Experimentally, V2CoK2O7 (P-421m) has a = 8.457, c = 5.573 Å (powder X-ray diffraction). According to DFT-r2SCAN, melilite-type V2CoK2O7 has a unit-cell parameter a of 8.421 Å and a c-axis lattice parameter of 5.575 Å. At the DFT-PBEsol level, NaOsF6 (space group C2) shows a unit-cell parameter a of 5.242 Å, a b lattice parameter of 9.051 Å, a c-axis lattice parameter of 5.022 Å, a ρ of 4.561 g/cc, a mean nearest-neighbour (NN) spacing of 1.939 Å and a mean bond length at the Os site for 6-fold coordination of 1.884 Å. According to DFT-r2SCAN, a Cd_{Ga} center (next to 1 As and 3 P) in Ga3P2As (space group P63mc) (1 of 24 replaced) has a unit-cell parameter a of 3.898 Å, a c-axis lattice parameter of 19.37 Å, a doped-site bond distance d_avg, averaged over the 4 nearest neighbours of 2.511 Å and a volume change per atom of 0.862 %. At the DFT-r2SCAN level, Na substituting for Ca in CaAuIn2 (space group Cmcm) (1 in 8) shows a unit-cell parameter a of 4.571 Å, a b lattice parameter of 10.83 Å, a c-axis lattice parameter of 7.629 Å, a doped-site bond distance d_avg, averaged over the 13 nearest neighbours of 3.377 Å and a volume change per atom of -0.128 %. At the DFT-r2SCAN level, a Ga_{Si} center in Al3FeY3Si2 (space group P-62m) (1 of 6 replaced) shows a unit-cell parameter a of 6.860 Å, a c-axis lattice parameter of 4.198 Å, a doped-site bond distance d_avg, averaged over the 9 nearest neighbours of 2.882 Å and a volume change per atom of 0.365 %. At the DFT-r2SCAN level, Mo2ZnMgN4 (space group P-3m1) shows a unit-cell parameter a of 2.899 Å and a c-axis lattice parameter of 10.83 Å. According to r2SCAN+D3(BJ), a Bi_{Se} center (site 1 of 3) in Sn3ZrSe8 (space group P2/m) (1 of 16 replaced) has a unit-cell parameter a of 5.900 Å, a b lattice parameter of 7.775 Å, a c-axis lattice parameter of 6.908 Å, a doped-site bond distance d_avg, averaged over the 3 nearest neighbours of 3.028 Å and a volume change per atom of -0.084 %. According to DFT-r2SCAN, Ga3PAsSb (space group Pmn21) has a unit-cell parameter a of 4.068 Å, a b lattice parameter of 12.22 Å and a c-axis lattice parameter of 5.722 Å. At the DFT-HSE06 level, N substituting for O (site 8 of 8) in MgZn3W4O16 (space group P2) (1 in 32) shows a unit-cell parameter a of 6.764 Å, a b lattice parameter of 5.753 Å, a c-axis lattice parameter of 6.841 Å, a mean separation between the doped site and its nearest neighbour (NN) of 1.901 Å and a volume change per atom of 0.607 %. At the DFT-r2SCAN level, AlPd2Nb (space group P4/mmm) shows a unit-cell parameter a of 2.863 Å and a c-axis lattice parameter of 7.360 Å. According to DFT-r2SCAN, Al6Ga2As5Sb3 (space group Cm) has a unit-cell parameter a of 7.176 Å, a b lattice parameter of 4.143 Å and a c-axis lattice parameter of 27.24 Å. According to DFT-r2SCAN, SnNiSrGe2 (space group I4mm) has a unit-cell parameter a of 4.523 Å and a c-axis lattice parameter of 10.22 Å.